DFT results

1. Ta4SeS11 (Pm), +2% biaxial strain in the (010) plane: r2SCAN+D3(BJ) lattice parameter a 9.658 Å, b-axis length 3.377 Å, unit-cell parameter c 10.02 Å, crystal density 6.138 g/cm3, mean nearest-neighbour (NN) spacing 2.470 Å, smallest first-neighbour distance of selenium 2.456 Å
2. YCu2GeP (I4mm): PET-OMat-S (machine-learned potential) V/N 16.1 Å³ per atom
3. InAlS₂Se (Cmc2₁), (010) plane strained biaxially by +3%: DD-r2SCANH theoretical minimum vertical band gap 2.812 eV
4. ZrNbC2 (P-3m1): PBEsol+SOC average DOS within approximately ±0.4 eV of the Fermi level 0.290 states/eV per atom
5. In₂ScB₂N₅ (Cm): HSE06 theoretical Eg 2.40 eV
6. vanadium diarsenide (VAs₂) (I4/mmm): HSE06 average DOS within approximately ±0.2 eV of the Fermi level 0.455 states/eV per atom, ⟨vF⟩ 6.764 10⁵ m/s, arithmetic mean of the Voigt and Reuss shear moduli 77.66 GPa, E_VRH 197.1 GPa, C11 265.8 GPa, C12 71.11 GPa
7. VIn₃O₆ (R3), AFM stacking of FM (0001) layers: mBEEF max. atomic spin moment ms 1.889 μ_B
8. RbZnInCl6 (P312): optPBE-vdW Debye temperature from elastic wave velocities 173.8 K
9. CaGeF6 (P-31c): PBEsol onset energy of strong light absorption (abs. coeff. 10/μm) 7.001 eV, optical reflectivity at a wavelength of 589 nm 3.537 %, index of refraction n for 589 nm light 1.463, extinction coefficient κ (λ = 589 nm) 0.000, index of refraction n for 193 nm light 1.692, extinction coefficient κ (λ = 193 nm) 0.012
10. C22H12Se4 (P-1): rVV10 formation energy from the elements 0.04 eV per atom
11. Be3CdHg3S7 (R3m), +0.5% uniaxial strain along [0001]: SevenNet-0 (machine-learned potential) V/N 21.2 Å³ per atom
12. CdHg2Se3 (F222): PET-OMAD-S (machine-learned potential) (remark: doubtful: it relaxed to a cell whose proportions differ from the given one's by over 8%) V/N 22.2 Å³ per atom
13. Cd₂Zn₅Te₇ (R3m), (0001) plane strained biaxially by -0.5%: bond-order (force field) energy relative to the unstrained structure 0.338 meV per atom, average in-plane stress (σxx + σyy)/2 (tensile > 0) -0.381 GPa
14. La₂InO₂ (I4/mmm): r2SCAN crystal density 5.825 g/cm3, mean nearest-neighbour (NN) spacing 2.648 Å, lattice parameter a 4.056 Å, unit-cell parameter c 14.72 Å, average of the 20 shortest interatomic distances from the In site 4.003 Å
15. half-Heusler NiMnSb (F-43m), +0.75% biaxial strain in the (001) plane: PET-OMat-S (machine-learned potential) energy relative to the unstrained structure 0.921 meV per atom, average in-plane stress (σxx + σyy)/2 (tensile > 0) 1.162 GPa
16. MnZn (P4/mmm), parallel magnetic moments: PBEsol+SOC total magnetic moment per atom 1.39 μ_B/atom
17. Cu3Au-type VIr₃: PBEsol V/N 13.7 Å³ per atom [measured: volume 13.85 Å³/atom (diffraction)]
18. MnCoTiSi₂ (I4̄m2): MACE-MPA-0 (machine-learned potential) (remark: without LO-TO splitting) maximum zone-center phonon frequency (no LO-TO splitting) 467 cm-1
19. C₂H₄O₂SSe (Pc), -3% [010] uniaxial strain, lateral dimensions fixed: rVV10 orientationally averaged effective hole mass (harmonic average) 1.471 m₀, energy relative to the unstrained structure 1.147 meV per atom, uniaxial normal stress (compression negative) -1.139 GPa
20. Ti₄MoGeSi₂ (Cmmm): PBEsol longitudinal sound velocity vl (polycrystalline) 6.418 km/s, transverse sound velocity vt of the polycrystalline aggregate 3.205 km/s, Debye temperature from elastic wave velocities 437.7 K
21. Mo2ReS4Se2 (Cm), at 4 GPa: r2SCAN+D3(BJ) average DOS within approximately ±0.2 eV of the Fermi level 0.524 states/eV per atom
22. LuMoFe (Imma): PBEsol V/N 16.4 Å³ per atom
23. Cs2InCrBr6 (Fm-3m): PBEsol (remark: not the ground state) max. atomic spin moment ms 2.916 μ_B, Poisson's ratio (Hill) 0.297, longitudinal sound velocity vl (polycrystalline) 2.750 km/s, transverse sound velocity vt of the polycrystalline aggregate 1.478 km/s, Debye temperature from elastic wave velocities 152.7 K
24. fcc argon: rVV10 conduction-band effective mass 0.54 m₀ [measured: electron mass 0.45 m_e (solid, from Wannier series of methyl iodide impurity, impurity absorption spectra)]
25. bismuth niobate (BiNbO₄) (I4₁/amd): r2SCAN (remark: doubtful: two programs disagree under PBEsol) formation energy from the elements -2.23 eV per atom
26. CH₅NO₂ (Pc), at 2 GPa: vdW-DF2 V/N 8.2 Å³ per atom
27. tungsten disulfide (WS₂) (R3̄m): GFN1-xTB (tight binding) V/N 16.5 Å³ per atom [measured: WS2 (R3m): volume 17.74 Å³/atom (diffraction)]
28. LiSr₂AgP₂ (Pmma): r2SCAN crystal density 4.276 g/cm3, mean nearest-neighbour (NN) spacing 2.749 Å
29. CaNiO (P42/mmc): LDA V/N 13.6 Å³ per atom
30. BaAuSeF (P4/nmm), on the lattice of BaAgSeF: r2SCAN orientationally averaged effective hole mass (harmonic average) 0.609 m₀
31. AlGaS₂Se (Cmc2₁), (010) plane strained biaxially by -0.8%: HSE06+D3 lattice parameter a 3.633 Å, b-axis length 19.36 Å, unit-cell parameter c 5.872 Å, crystal density 3.856 g/cm3, mean nearest-neighbour (NN) spacing 2.293 Å, smallest first-neighbour distance of gallium 2.209 Å
32. ordered Mg₀.₂₅Zn₀.₇₅Se (P4̄3m): PBEsol formation energy from the elements -0.79 eV per atom